Calculated properties

Sr2AgCuSe2F2 (P-4m2) by r²SCAN -> average electronic permittivity εel 5.19
BaSrSnSe4 (Ama2) by r2SCAN+rVV10 and r2SCAN -> average electronic permittivity εel 5.43
NdZnSbO (P4/nmm) by r²SCAN -> average electronic permittivity εel 10.35
Bi3InO7 (C222_1) by r²SCAN -> average electronic permittivity εel 25.90
CdGaSbTe (R3m) by r2SCAN+rVV10 and r2SCAN -> average electronic permittivity εel 12.17
ottemannite Sn2S3 by r²SCAN -> average electronic permittivity εel 8.60, orientationally averaged static dielectric constant ε(0) 19.1, average polar optical phonon energy ħω_po 27 meV, ⟨ħω_ph⟩ 23 meV
SrCaAuBi (F-43m) by r2SCAN+rVV10 and r2SCAN -> average electronic permittivity εel 27.65
ZrS3 (P2_1/m) by r²SCAN -> average electronic permittivity εel 7.00, orientationally averaged static dielectric constant ε(0) 10.1, average polar optical phonon energy ħω_po 39 meV, ⟨ħω_ph⟩ 30 meV
LaCu2AlS4 (I222) by r²SCAN -> average electronic permittivity εel 7.90
half-Heusler ScAuSn by r²SCAN -> average electronic permittivity εel 18.21
CaZnSnF6 (P312) by r²SCAN -> average electronic permittivity εel 2.68
SrCaZnSb2 (Cmc2_1) by r2SCAN+rVV10 and r2SCAN -> average electronic permittivity εel 10.75
Ba8HfTi7O24 (I4mm) by r²SCAN -> average electronic permittivity εel 5.36
Ca2ZnGe2O7 (P-421m) by r²SCAN -> average electronic permittivity εel 3.13
Ag2SeF6 (C2/m) by r²SCAN -> average electronic permittivity εel 3.31
V2MoO8 (C2/m) by r²SCAN -> average electronic permittivity εel 7.84
Ba2Ag2AsP (P-6m2) by r2SCAN+rVV10 and r2SCAN -> average electronic permittivity εel 11.57
Bi4Ti3O12 (Aea2) by r²SCAN -> average electronic permittivity εel 6.23
Pb7Br2F12 (P-6) by r²SCAN -> average electronic permittivity εel 3.86
SrAg2SnSe4 (I222) by r2SCAN+rVV10 and r2SCAN -> average electronic permittivity εel 7.63
MgC2 (P4_2/mnm) by r²SCAN -> average electronic permittivity εel 3.91
Ag2SiAs2 (I-42d) by r²SCAN -> average electronic permittivity εel 14.00
Y3Ge6N11 (P4bm) by r²SCAN -> average electronic permittivity εel 5.35
paraguanajuatite (Bi2Se3) by r2SCAN+rVV10 and r2SCAN -> average electronic permittivity εel 15.80; vs experiment: electronic permittivity = 29 (single crystal, in the basal plane, infrared optics)
Tl2CdGeTe4 (I-42m) by r2SCAN+rVV10 and r2SCAN -> average electronic permittivity εel 11.92
Cu2MoTe4 (I-42m) by r2SCAN+rVV10 and r2SCAN -> average electronic permittivity εel 12.26
SbAsS3 (Pnma) by r2SCAN+rVV10 and r2SCAN -> average electronic permittivity εel 11.00
MgHgTe2 (P3m1) by r2SCAN+rVV10 and r2SCAN -> average electronic permittivity εel 8.17
BaAs (P-62m) by r2SCAN+rVV10 and r2SCAN -> average electronic permittivity εel 7.30
RbSc(SO4)2 (P-3m1) by r²SCAN -> average electronic permittivity εel 2.49
MoO3 (Pna21) by r²SCAN -> average electronic permittivity εel 5.30, orientationally averaged static dielectric constant ε(0) 41.7, average polar optical phonon energy ħω_po 76 meV, ⟨ħω_ph⟩ 51 meV; vs experiment: MoO3 (Pnma): electronic permittivity = 5.7, static permittivity = 18 (298 K, at 1-40 kHz)
IrSb3 (Im-3) by r²SCAN -> average electronic permittivity εel 19.53